compound  space group  theory  result  observed
Ra2AcTaO6  P1  r²SCANh  calculated smallest direct band-gap energy E_g,dir 5.01 eV; mass per unit volume 8.99 g/cc; energy relative to the most stable decomposition products 101 meV/atom  -
VWC2  P63/mmc  r2SCAN  mass per unit volume 11.02 g/cc; energy relative to the most stable decomposition products 30 meV/atom; cohesion energy 7.33 eV/atom; DOS at E_F 0.21 per eV per atom  -
Cs2Tl2Bi  Cmce  PBE  formation energy per atom -0.3 eV/atom  -
TiO2 (titanium dioxide)  C2/m  HSE06  calculated smallest direct band-gap energy E_g,dir 4.18 eV  TiO2 (anatase, I41/amd): smallest direct gap 3.98 eV (experiment quoted from earlier work)
PbCuF7  Imma  PBE  mass per unit volume 4.32 g/cc; energy relative to the most stable decomposition products 1 meV/atom; cohesion energy 3.22 eV/atom  -
PbSiO3 (lead metasilicate)  I-4  r2SCAN  mean atomic volume 18 Å3/atom  PbSiO3 (P2/c): volume 14.93 Å³/atom (diffraction)
FeCo5Ge4  Cm  PBE  max. atomic moment 2.09 μ_B; magnetisation μ_0M 0.36 T; unsigned degree of spin polarisation at E_F 48 %; FM stabilisation energy against the most favourable competing order 130 meV per magnetic atom  -
cubic Li3Bi  Fm-3m  HSEsol  mean atomic volume 18 Å3/atom  -